{"compound": "VMo3Ge5Si3", "space_group": "Pm", "method": "rev-vdW-DF2", "electronic DOS in a window of about ±0.4 eV centered on the Fermi energy [states/eV per atom]": 0.272}
{"compound": "Ba3SiO5", "space_group": "I4/mcm", "system": "Zn substituting for Si, 1 in 4", "method": "r2SCAN", "total spin moment per cell [Bohr magnetons]": 2, "maximum site-projected spin moment [Bohr magnetons]": 0.254}
{"compound": "LaVN2", "space_group": "P31", "system": "P replacing N (P_N), substitution level 1/18", "method": "HSE06", "remark": "doubtful: it includes the strain energy of another functional's geometry", "substitution energy E_sub [eV]": 1.6}
{"compound": "B2 ScCo", "system": "Al replacing Co (AlCo), substitution level 1/16", "method": "r²SCAN+rVV10", "substitution energy E_sub [eV]": -0.5}
{"compound": "InGa2Sn", "space_group": "P4/nmm", "system": "(101) face, film 4.1 angstroms in thickness", "method": "r2SCAN", "remark": "doubtful", "electronic DOS in a window of about ±0.2 eV centered on the Fermi energy [states/eV per atom]": 0.499}
{"compound": "K6H4ClF", "space_group": "C2/m", "method": "vdW-DF3-opt1", "atomic volume [A^3/atom]": 22}
{"compound": "VRuCoGa", "space_group": "P4mm", "method": "rev-vdW-DF2", "net spin moment [μ_B/atom]": 0.2, "observed": "VRuCoGa (alloy, Pm-3m): saturation moment per atom = 0.21 μB (5 K, VSM magnetisation isotherm up to 40 kOe)"}
{"compound": "CaLa2Zn", "space_group": "Immm", "system": "neutral La-on-Zn antisite defect (LaZn), supercell of 36 atoms", "method": "PBEsol", "electronic DOS in a window of about ±0.4 eV centered on the Fermi energy [states/eV per atom]": 1.088}
{"compound": "CdZnGe2As4", "space_group": "I-4", "method": "SG4", "formation energy from the elements [eV per atom]": 0.0}
{"compound": "HfIrGe", "space_group": "P63mc", "system": "(11-20) face, film 10.6 angstroms in thickness", "method": "PBEsol", "remark": "doubtful: the cells may differ in a second way, such as a distortion that only some of them made, so their differences needn't come from the stated change", "electronic DOS in a window of about ±0.2 eV centered on the Fermi energy [states/eV per atom]": 0.340}
{"compound": "Hf2SnS6", "system": "neutral S vacancy in a sheet, 36-atom cell", "method": "HISS", "remark": "doubtful", "VBM depth below vacuum [eV]": 7.0}
{"compound": "B2CS", "space_group": "I-42d", "method": "MACE-MPA-0+D3(BJ) (machine-learned potential)", "C44 [GPa]": 171.5, "νH": 0.243, "polycrystalline longitudinal sound velocity [km s⁻¹]": 11.12, "transverse sound velocity vt of the polycrystalline aggregate [km s⁻¹]": 6.477, "Debye temperature ΘD from the average sound velocity [K]": 1026}
{"compound": "Co4PdSe8", "space_group": "I-4m2", "system": "Al replacing Co (AlCo), substitution level 1/8", "method": "r2SCAN", "a-axis lattice constant [Å]": 7.110, "length of lattice vector c [Å]": 9.989, "average nearest-neighbor distance at the 6-coordinate dopant site [Å]": 2.527, "relative change in volume per atom [%]": 1.827}
{"compound": "Mg4PtSn", "space_group": "R-3m", "system": "In substituting for Mg (10-fold site), 3.57% In", "method": "r2SCAN", "remark": "doubtful: the k-mesh, or the interpolation on it, may be too coarse", "electronic DOS in a window of about ±0.4 eV centered on the Fermi energy [states/eV per atom]": 0.358}
{"compound": "NaSiGe5", "space_group": "Cmc21", "method": "MACE-MPA-0 (machine-learned potential)", "remark": "doubtful: it relaxed to a cell whose proportions differ from the given one's by over 8%", "atomic volume [A^3/atom]": 22}
{"compound": "Ce2Ru2Al", "space_group": "Cmce", "method": "r²SCAN+SOC", "electronic DOS in a window of about ±0.2 eV centered on the Fermi energy [states/eV per atom]": 1.355}